MgCdZn6O8 (Cm, No. 8), Al replacing Zn (AlZn) (site 4 of 4), Al doping level: 16.7%
functional: DFT-PBEsol
lattice constant a: 10.62 Å
lattice constant b: 6.514 Å
lattice constant c: 7.732 Å
mean distance from the doped site to its 4 nearest neighbours: 1.819 Å
change in volume per atom: -0.353 %

WMoSe3Te (C2/m, No. 12)
functional: PBE+D3(BJ)
mean spacing of the layers: 6.536 Å

ordered MoS0.5Se1.5 (P2/m, No. 10), two-dimensional (2D) nanosheet, 1 layer thick
functional: DFT-PBE
remark: doubtful
ionization energy: 5.20 eV

CuNi3 (Pm-3m)
functional: DFT-PBE
volume: 11.1 Å³/atom

InGaAl2O6 (R3), N substituting for O (site 1 of 2), 16.7% N
functional: DFT-PBEsol
lattice constant a: 5.108 Å
lattice constant c: 13.41 Å
mean distance from the doped site to its 4 nearest neighbours: 2.027 Å
change in volume per atom: 2.068 %

ordered ZnS0.5Se0.5 (R3m, No. 160), (11-20) slab, thickness t = 3.9 Å
functional: DFT-PBE
calculated smallest direct gap: 2.665 eV

C49 titanium disilicide, (001) slab, thickness t = 8.9 Å
functional: DFT-PBEsol
surface energy: 1.85 J/m2

alpha-tin selenide (Pnma, No. 62), two-dimensional (2D) nanosheet, 3-layer-thick film
functional: HSEsol
electron affinity: 3.59 eV
measured: SnSe (orthorhombic (GeS-type, Pnma)): electron affinity = 4.03 eV ((100) face, photoemission plus optical absorption)

Ba6SiGeI4 (Fdd2, No. 43), (010) slab, thickness t = 7.1 Å
functional: DFT-PBE
mean distance to the nearest neighbour: 3.289 Å
distance between the film's outermost nuclei: 3.907 Å
shortest distance between two atoms: 3.087 Å

TaW3S4Se4 (P3m1), Nb substituting for W (site 3 of 3), 1 in 9
functional: DFT (LDA)
remark: doubtful: it includes the strain energy of another functional's geometry
substitution energy: -0.98 eV

molybdenite (molybdenum disulfide) (P63/mmc, No. 194), As replacing S (AsS), 25% As doping, +2% biaxial strain in the (0001) plane
functional: PBE0
calculated gap between filled and empty levels: 0.000 eV

niobium disulfide (P63/mmc, No. 194), Ta replacing Nb (TaNb), on 1 of 8 sublattice sites
functional: PBE+D3(BJ)
remark: doubtful: the cells may differ in a second way, such as a distortion that only some of them made, so their differences needn't come from the stated change
density of states within about 0.4 eV of the Fermi level: 0.654 states/eV per atom

In2Al2Se3Te3 (Pm, No. 6)
functional: PBE+D3(BJ)
density of states within about 0.2 eV of the Fermi level: 0.094 states/eV per atom

GaAl2As2P (Cm, No. 8)
functional: GFN1-xTB (tight binding)
shear modulus (Hill average): 32.53 GPa
Young's modulus (Hill average): 83.69 GPa
highest zone-centre vibration of the computed cell: 394.3 cm⁻¹
energy of mixing from GaAl2P3 and GaAl2As3 in the Imm2 structure: -22.82 meV/atom

YNiAl (P31m, No. 157), Li replacing Ni (LiNi) (9-fold site), on 1 of 9 sublattice sites
functional: DFT (r2SCAN)
mean distance from the doped site to its 9 nearest neighbours: 2.913 Å
change in volume per atom: 1.726 %

TiTaC2 (R-3m, No. 166), B replacing C (BC), on 1 of 14 sublattice sites
functional: AM05
density of states within about 0.4 eV of the Fermi level: 0.288 states/eV per atom